Task: estimate the GGA-PBEsol result for 2H-Au.
Answer: average volume per atom 17.0 Å³/atom
In the lab, it shows a volume of 17.77 Å³/atom (diffraction).

Task: estimate the PET-OMAD-S (machine-learned potential) result for γ-TiAl (P4/mmm) (shear strain of +1.2% between the [001] and [110] directions) (remark: without LO-TO splitting).
Answer: maximum zone-center phonon frequency (no LO-TO splitting) 307 cm-1

Q: What does r²SCAN give for SnSi5 (Cmc21)?
A: The polycrystalline longitudinal sound velocity is 6.611 km s⁻¹, the shear sound speed (polycrystalline) is 3.835 km s⁻¹ and the elastic Debye temperature θ_D is 441.0 K.

Q: What does HSE give for Li3Cl2At (Imm2) (-2.4% equibiaxial strain in (001))?
A: The calculated VBM–CBM gap is 4.01 eV.

Task: estimate the PET-OMat-S (machine-learned potential) result for Na2CuSbS4 (I-42m).
Answer: lowest zone-center optical phonon frequency (negative if imaginary) 63.57 cm-1

Q: What does PET-MAD-S 1.6 (machine-learned potential) give for HfMoN (P4/nmm)?
A: The average volume per atom is 13.1 Å³/atom.

Q: What does MACE-MPA-0 (machine-learned potential) give for Mn6N (P-31m)?
A: The lowest zone-center optical phonon frequency (negative if imaginary) is 123.3 cm-1.

Task: estimate the GGA-PBEsol result for Cu2Co2PtNi (P4/mmm) (+0.5% equibiaxial strain in (001)).
Answer: magnetic moment per atom 0.68 Bohr magnetons per atom

Q: What does DSH give for Mg3SSe2 (Immm)?
A: The calculated smallest valence-to-conduction band gap at the same k-point is 3.268 eV.

Task: estimate the r2SCAN+D3(BJ) result for CsRb2YI6 (R3) (remark: doubtful).
Answer: orientationally averaged effective hole mass (harmonic average) 5.291 m0

Q: What does mBEEF give for Cs4AuBr2Cl (P2/m)?
A: The ΔH_f is -1.73 eV per atom.

Task: estimate the MS2 result for Zr2MoPd (P4/mmm) (remark: doubtful: it includes the strain energy of another functional's geometry).
Answer: ΔH_f -0.41 eV per atom

Task: estimate the GGA-PBEsol result for Co6Zn3Si2Ge (Cmmm) (remark: doubtful: it relaxed to a cell whose proportions differ from the given one's by over 8%).
Answer: average volume per atom 11.0 Å³/atom

Q: What does r²SCAN give for Na2AgCl3 (Immm) (-2% biaxial strain in the (001) plane)?
A: The strain-induced change in total energy is 2.965 meV per atom and the mean biaxial stress (tension positive) is -1.106 GPa.

Q: What does HSE06+D3(BJ) give for W3MoS3Se5 (P3m1) (+1% biaxial strain in the (0001) plane)?
A: The calculated VBM–CBM gap is 0.88 eV.

Q: What does GGA-PBEsol give for Mg2SnZn2O5 (R3m) (remark: without LO-TO splitting)?
A: The maximum zone-center phonon frequency (no LO-TO splitting) is 593 cm-1.